DFT results

Th2S3-type Ti2O3 (Pnma), Hf substituting for Ti (site 2 of 2), 12.5% Hf
functional: r2SCAN50+SOC
remark: doubtful
calculated largest energy gap near the Fermi level: 3.117 eV
calculated energy separation between the highest filled and lowest empty states: 3.117 eV
lab value: undoped Ti2O3 (R-3c): band gap 0.1 eV

Bi2Se3O10 (C2/c)
functional: DD-r2SCANH
calculated largest energy gap near the Fermi level: 6.241 eV
calculated energy separation between the highest filled and lowest empty states: 6.241 eV

MgZnIn4O8 (R3m), neutral native O interstitial (O_i), cell size N_atoms = 28
functional: HSE06
calculated largest energy gap near the Fermi level: 2.049 eV
calculated energy separation between the highest filled and lowest empty states: 2.049 eV

CuZnP2O7 (C2)
functional: r2SCAN
calculated largest energy gap near the Fermi level: 2.744 eV
calculated energy separation between the highest filled and lowest empty states: 1.139 eV

ordered Sc0.125In0.875N (C2/m), neutral vacancy on the N sublattice (V_N) (site 1 of 4), cell size N_atoms = 32
functional: HSE06
calculated largest energy gap near the Fermi level: 0.670 eV
calculated energy separation between the highest filled and lowest empty states: 0.000 eV

In2CrMnO6 (P1), neutral vacancy on the O sublattice (V_O) (site 2 of 6), cell size N_atoms = 30
functional: r2SCAN+rVV10
remark: doubtful
calculated largest energy gap near the Fermi level: 0.514 eV

Sn6SiO8 (F-43m), substitutional Se on the Sn site (Se_Sn), dopant: Se, 16.7%
functional: r2SCAN+D3(BJ)
remark: doubtful: the cell's symmetry or starting geometry may have kept it from a lower structure
calculated largest energy gap near the Fermi level: 0.951 eV
calculated energy separation between the highest filled and lowest empty states: 0.951 eV

beta-Al2TiO5 (Cmcm), Mo substituting for Ti, 1 in 6
functional: PBEsol
calculated largest energy gap near the Fermi level: 2.428 eV
calculated energy separation between the highest filled and lowest empty states: 0.471 eV

TiGaF5 (C2/c), neutral Ga-on-Ti antisite, 28-atom cell
functional: HSE06
calculated largest energy gap near the Fermi level: 2.756 eV
calculated energy separation between the highest filled and lowest empty states: 2.075 eV
cell spin magnetic moment: 1 Bohr magnetons
highest spin magnetic moment among all atomic sites: 0.231 Bohr magnetons

beta-NaFeO2-type magnesium silicon nitride, substitutional Na on the Mg site (Na_Mg), 1 out of 8
functional: PBEsol
remark: doubtful: the moment doesn't fit the electron count, so bands are partly filled on this k-mesh
calculated largest energy gap near the Fermi level: 3.646 eV
calculated energy separation between the highest filled and lowest empty states: 0.000 eV
lab value: undoped MgSiN2 (wurtzite-type superstructure, orthorhombic, Pna21): band gap 5.6 eV (powder, X-ray absorption and emission spectroscopy)

GdInO3 (P63cm), Hf substituting for Gd (site 2 of 2), 1 in 6
functional: DD-r2SCANH
calculated largest energy gap near the Fermi level: 3.151 eV
calculated energy separation between the highest filled and lowest empty states: 0.000 eV

monoclinic zirconia (P2_1/c), substitutional Ge on the O site (Ge_O) (3-fold site), 1 out of 16
functional: r2SCAN
calculated largest energy gap near the Fermi level: 1.871 eV
calculated energy separation between the highest filled and lowest empty states: 1.050 eV
lab value: undoped ZrO2 (P21/c): band gap 5.5 eV